With HSE06, we obtain for orthorhombic silicon monosulfide [No. 63] a calculated smallest direct gap of 0.97 eV, a theoretical density of 1.96 g/cc and a ΔE vs. competing phases of 91 meV/atom. Experiment gives SiS (phase not stated) a density of 1.85 g/cm³.
With HSE06, we obtain for tetragonal cadmium iron oxide (Cd6FeO8) [No. 139] a calculated smallest direct gap of 1.38 eV.
With r²SCAN+U, we obtain for triclinic Na4Fe(P3O9)2·2H2O [No. 2] a calculated smallest direct gap of 3.40 eV.
With r²SCAN, we obtain for MgIn2N2 [R-3m] a calculated smallest direct gap of 0.64 eV.
With r²SCANh, we obtain for NaAgGa2O4 [P-3m1] a calculated smallest direct gap of 3.90 eV, a theoretical density of 6.31 g/cc and a ΔE vs. competing phases of 8 meV/atom.
With HSE06, we obtain for tetragonal cadmium beryllium telluride (CdBeTe2) [No. 122] a calculated smallest direct gap of 2.73 eV.
Calculations on tetragonal barium lanthanum tungsten oxide (Ba2LaWO6) [No. 128] with HSE06 yield a calculated smallest direct gap of 0.76 eV.
With r²SCANh, we obtain for rhombohedral strontium orthovanadate [No. 166] a calculated smallest direct gap of 5.23 eV, a theoretical density of 4.51 g/cc and a ΔE vs. competing phases of -84 meV/atom. In the lab, Sr3V2O8 (R-3m) shows a band gap of 3.45 eV (powder, 295 K, UV-visible diffuse reflectance).
With HSE06, we obtain for trigonal strontium calcium oxide (SrCa2O3) [No. 164] a calculated smallest direct gap of 5.31 eV and a calculated SOC-corrected band gap of 4.99 eV.
With HSE06, we obtain for orthorhombic thallium yttrium copper sulfide (TlY2CuS4) [No. 63] a calculated smallest direct gap of 2.19 eV, a theoretical density of 5.16 g/cc and a ΔE vs. competing phases of -7 meV/atom.
With HSE06, we obtain for monoclinic cesium dititanate [No. 12] a calculated smallest direct gap of 5.17 eV and a calculated SOC-corrected band gap of 5.17 eV.
With HSE06, we obtain for ZnBe2S3 [Fdd2] a calculated smallest direct gap of 4.08 eV.